Simulation summary

PBE gives RbLuO₂ in R3̄m, no. 166 a volume of 16.7 Å³ per atom. When it is measured, the volume is 15.98 Å³/atom (diffraction).

PBEsol predicts that La₃Pd₄Ge₄ in Immm, no. 71 has a net magnetic moment μ of 0.00 μB per atom.

r2SCAN gives NaMoF₄ in P2₁/c, no. 14 a crystal density of 3.86 g/cm3, an energy relative to competing phases of 8 meV per atom and an E_coh per atom of 4.45 eV atom⁻¹.

RPBE predicts that TlLuSe2 in R-3m (compare: mixture) has a volume calculated with the RPBE functional of 29.97 Å³ per atom and an E_form (GGA-RPBE) of -1.299 eV atom⁻¹.

a learned potential, harmonic, on a structure that the potential relaxed and DFT didn't predicts that K2FeO3 in P21/c (element: K) has a frequency of the softest zone-centre optic mode with a machine-learning interatomic potential (negative when imaginary) of 57 1/cm, a MLIP highest zone-center phonon frequency without the non-analytical correction of 698 1/cm, a MLIP-predicted frequency of the softest cell-doubling mode (negative for an unstable mode) of 30 1/cm, a MLIP minimum phonon frequency ω_min (negative if imaginary, otherwise 0) of 0 1/cm, a maximum phonon frequency (machine-learning potential) of 700 1/cm and a first moment of the normalised phonon DOS from a machine-learned potential of 291 1/cm.

r²SCAN+rVV10 predicts that PbBeO₂ in Pca2₁, no. 29 has a heat of formation of -2.04 eV atom⁻¹.

r2SCAN predicts that Cs₃CuO₃ in Cmcm, no. 63 has a crystal density of 4.86 g/cm3, an energy relative to competing phases of 30 meV per atom and an E_coh per atom of 3.20 eV atom⁻¹.

r2SCAN predicts that dicopper trioxide (Cu₂O₃) in Fdd2, no. 43 has a net magnetic moment μ of 0.00 μB per atom.

HSE06 predicts that K₂Na₃Cd₅O₅F₅ in Pmm2, no. 25 has a theoretical bandgap of 1.50 eV.

PBEsol predicts that LaRu3Si2 in P6/mmm has a volume of 16.3 Å³ per atom. In experiments on LaRu3Si2 (P63/m), the volume is 16.55 Å³/atom (diffraction).

r2SCAN predicts that potassium dititanate (K₂Ti₂O₅) in P4/nmm, no. 129 has a heat of formation of -2.86 eV atom⁻¹.

r2SCAN predicts that calcium dichloride (CaCl₂) in R3̄m, no. 166 has a crystal density of 2.12 g/cm3, an energy relative to competing phases of 19 meV per atom and an E_coh per atom of 4.28 eV atom⁻¹. When CaCl2 (Pnnm) is measured, the cohesive energy is 290.7 kcal/mol. When CaCl2 (hydrophilite, Pnnm) is measured, the density is 2.2 g/cm³ (X-ray).